First-principles data

Li₂AlF₅ (space group P1̄) was studied in DFT (r2SCAN), where its theoretical density equals 3.04 g cm⁻³ and its cohesive energy equals 4.89 eV atom⁻¹.
Ag₃NbS₄ (space group P4̄3m) was studied in r2SCAN+rVV10, where its E_form equals -0.51 eV atom⁻¹.
Within PBEsol+U+V (U and V by linear response), Rb₃Mn₂Pd₂F₁₂ (space group Cm) (element: Pd) is found to have a largest magnetic moment on any atom calculated with PBEsol+U+V of 4.15 Bohr magnetons.
Within DFT (r2SCAN), chalcopyrite CuInS₂ (space group I4̄2d) is found to have a cell volume per atom of 21.2 A^3/atom. In experiments on it, the volume is 21.20 Å³/atom (diffraction).
Na₂B₃O (space group I4/mmm) was studied in r2SCAN+rVV10, where its magnetization M equals 0.00 μB/atom.
Within hybrid DFT (HSE06), Cu2SnS3 (space group Cc) is found to have a calculated minimum direct energy gap of 0.58 eV.
Within DFT (r2SCAN), NaLaHg₂F₈ (space group I422) is found to have an E_form of -2.78 eV atom⁻¹.
Pr₆O₈(O₂) (space group P1) was studied in DFT (r2SCAN) (remark: 4f moments left out), where its magnetization M equals 0.00 μB/atom.
LiTbMgHg₄ (space group R3m) was studied in DFT (r2SCAN), where its theoretical density equals 10.73 g cm⁻³, its energy above the convex hull of competing phases equals 78 meV per atom and its density of states at the Fermi level equals 0.52 per eV per atom.
Within DFT (r2SCAN), Sc₂MnCo₄Al (space group P4/mmm) is found to have a theoretical density of 6.27 g cm⁻³, a cohesive energy of 4.52 eV atom⁻¹ and a density of states at the Fermi level of 0.49 per eV per atom.
GaPO₄ (space group I4̄) was studied in the Bethe-Salpeter equation (on r2SCAN's bands), where its Eb^BSE (lowest singlet exciton) equals 1.409 eV, its energy separation from S1 to the first bright excitonic state equals 556 meV, its first bright exciton's total oscillator strength equals 2.56 per nm³, its oscillator strength of the first bright exciton along its strongest polarization direction equals 7.7 per nm³ and its E(S1) − E(T1) equals 312.8 meV.
Within hybrid DFT (HSE06), RbSbTe₂ (space group P6₃/mmc) is found to have a calculated minimum direct energy gap of 1.56 eV.
Within r2SCAN+rVV10, Cd3AsAt3 (space group P3m1) is found to have a cell volume per atom of 36.0 A^3/atom.
MgCr2O2Cl4 (space group P21/c) was studied in r2SCAN+rVV10, where its cell volume per atom equals 18.3 A^3/atom.
Within G0W0 from r2SCAN, Cs₂ScInBr₆ (space group Fm3̄m) (start: r²SCAN) is found to have a minimum over k of Ec(k) − Ev(k) in r2SCAN-based G0W0 of 4.14 eV and a direct QP gap minus fundamental QP gap (G_0W_0 from r2SCAN) of 0.00 eV.
Within r2SCAN+rVV10, AlSeBr₇ (space group R3m) is found to have a cell volume per atom of 35.4 A^3/atom. Experiment gives AlSeBr7 (Pc) a volume of 34.65 Å³/atom (diffraction).